BiSbSeTe₂ [R3m], I_Te (next to 3 Bi), under +1.5% of biaxial strain in the (0001) plane, 7.14% I by LDA => calculated electronic gap between occupied and empty levels 0.000 eV
ordered Sn₀.₅Si₀.₅O₂ [C222₁], Cuᵢ (q = 0), 24-atom cell, from the pure elements by r2SCAN => defect formation enthalpy ΔHf 2.02 eV
ordered WSe₁.₅Te₀.₅ [C2/m] by PBE+D3(BJ) => formation enthalpy -0.42 eV per atom
monoclinic NaOH [P21/m], (010) surface, 6.7 Å film by RPBE => IP 3.54 eV
Os (101̄1) surface [P6₃/mmc], 12.5 Å film by PBEsol => density of states within about 0.2 eV of the Fermi energy 0.851 states/eV per atom
Ba2TiPbO6 [Fm-3m], N substituting for O, 4.17% N by PBEsol => net spin magnetization integrated over the cell 1 μ_B, maximum site-projected spin moment 0.472 μ_B
MoN [P6₃/mmc], S_N, 1 in 16 by PBE (remark: doubtful: it includes the strain energy of another functional's geometry) => substitution energy E_sub 1.97 eV
ilmenite-type LiNbO₃ (101̄1) surface, 4.3 Å film by rev-vdW-DF2 (remark: doubtful: it includes the strain energy of another functional's geometry) => surface energy γ 0.95 J m-2
CdSiAs2 [R3m], (11-20) surface, 6.1 Å film by PBE+D3(BJ) => WF 4.89 eV
zinc-blende Si₀.₅Ge₀.₅ (110) surface [F4̄3m], 4.0 Å film, hydrogen-capped by LDA (remark: doubtful: it includes the strain energy of another functional's geometry) => surface formation energy with respect to the bulk and H₂ molecules 0.180 J m-2
P2S3 [P-1], sheet, 2 layers by PBE+D3(BJ) => electron affinity χ 3.54 eV
MoSeTe [P6̄m2], W_Mo (next to 6 Se), 1 in 8 by rev-vdW-DF2 => substitution energy E_sub 0.39 eV
CuGaAsBr (112̄0) surface [R3m], 4.1 Å film by PBE => average nearest-neighbor distance 2.364 angstrom, film thickness (nucleus to nucleus) 2.867 angstrom, minimum nearest-neighbour distance 2.314 angstrom
chalcopyrite AgGaTe₂, Al_Ga, 1 in 8 by PBEsol => substitution energy E_sub -0.27 eV
Mn₂Sb [P4/nmm] by PBEsol (remark: not the ground state) => density of states within about 0.2 eV of the Fermi energy 0.990 states/eV per atom, spin polarization around the Fermi energy 1.77 %, maximum site-projected spin moment 2.714 μ_B [lab value: ordered moment 3.87 μB (for Mn, the larger of two Mn sites' moments, by neutron diffraction)]
rock-salt CsI (001) surface, 7.8 Å film by LDA => IP 5.60 eV [lab value: CsI (Pm-3m): ionisation energy 6.4 eV (photoemission threshold)]
ilmenite-type MgGeO₃ (0001) surface, 18.3 Å film by HSEsol => electron affinity χ 1.62 eV
ordered Mg₀.₇₅Zn₀.₂₅Te [P4̄3m], Cl_Te, 1 in 16 by PBE0 => maximum site-projected spin moment 0.078 μ_B
Sb₃As₅O₁₂ [P1] by PBE+D3(BJ) => ρ 4.696 g/cm^3, average nearest-neighbor distance 1.854 angstrom, a-axis lattice constant 4.527 angstrom, c-axis length 13.19 angstrom, average distance between As and its 3 nearest neighbours 1.838 angstrom, average distance between Sb and its 3 nearest neighbours 2.017 angstrom
Ga2TeSe [P-6m2], neutral Ga-on-Te antisite, 32-atom cell, from the pure elements by PBE+D3(BJ) => defect formation enthalpy ΔHf 2.02 eV
NbWReS₆ [Cm] by MACE-MPA-0+D3(BJ) (machine-learned potential) => softest optical mode frequency at q = 0 (negative if unstable) 82.13 cm⁻¹
ordered PtS₀.₂₅Se₁.₇₅ [Pm], 2D form, 2 layers by LDA (remark: doubtful) => electron affinity χ 5.01 eV
MoCoAl₁₀ [R3̄], Pt_Co, 1 in 4 by LDA => substitution energy E_sub -0.66 eV
ordered Hg₀.₅Zn₀.₅Se [P3m1] by PET-OMAD-S (machine-learned potential) => mean atomic volume 25.4 Å3/atom
ordered TaWSe₂.₅Te₁.₅ [P3m1], Hᵢ (q = 0), 36-atom cell, from the pure elements by PBE+D3(BJ) => defect formation enthalpy ΔHf -0.99 eV
antifluorite Be₂B (111) surface, 10.6 Å film by PBEsol => surface energy γ 2.03 J m-2
ordered Ga₀.₆Al₀.₄Sb (112̄0) surface [R3m], 4.3 Å film by PBEsol => average nearest-neighbor distance 2.613 angstrom, film thickness (nucleus to nucleus) 2.805 angstrom, minimum nearest-neighbour distance 2.603 angstrom
TaNbC (112̄0) surface [P3m1], 9.3 Å film by r2SCAN => WF 3.46 eV
Pb₃Cd₂S₃Te₂ [Cm], Pb_Cd (q = 0) (next to 6 Te), 30-atom cell by PBEsol => mean outward relaxation of the nearest neighbours around the defect 0.131 angstrom, maximum atomic displacement in the host lattice 0.140 angstrom
ordered Sc₀.₅Al₀.₅N [R3̄m], Hg_Al, 1 in 8 by LDA (remark: doubtful) => net spin magnetization integrated over the cell 0.375 μ_B, maximum site-projected spin moment 0.059 μ_B
CoCu (112̄0) surface [P6̄m2], 7.4 Å film by PBEsol => surface energy γ 2.34 J m-2
PtPdSi₂ [P2₁/m], In_Si (site 1 of 2), under -3% of biaxial strain in the (010) plane (on the ordered crystal's own axes), 1 in 16 by optB88-vdW (remark: doubtful: it includes the strain energy of another functional's geometry) => substitution energy E_sub 0.48 eV